Computed values

hexagonal boron nitride, -2.4% strain applied along the [1-100] axis; rev-vdW-DF2; theoretical lowest direct bandgap: 3.554 eV; vs experiment: BN (hexagonal (h-BN), P63/mmc): smallest direct gap 6.45 eV (film, doped, 300 K, photocurrent excitation spectroscopy)
monoclinic LuTaSe₄ in P2/c, #13; HSE; theoretical lowest direct bandgap: 1.227 eV; harmonic mean of the directional hole effective masses: 0.324 mₑ
hexagonal BTe₃O₃F₁₅ in P6₃/m, #176, (0001) biaxial strain, ε∥ = +3%, ε⊥ = 0; r2SCAN+D3(BJ); theoretical lowest direct bandgap: 5.036 eV
trigonal CaBeSbH in P3m1, #156; HSE; theoretical lowest direct bandgap: 2.523 eV; modulus of rigidity (Hill average): 42.61 GPa; Young's modulus (Voigt–Reuss–Hill average): 101.8 GPa; elastic stiffness constant C11: 135.7 GPa; elastic stiffness constant C12: 31.92 GPa; elastic stiffness constant C13: 23.07 GPa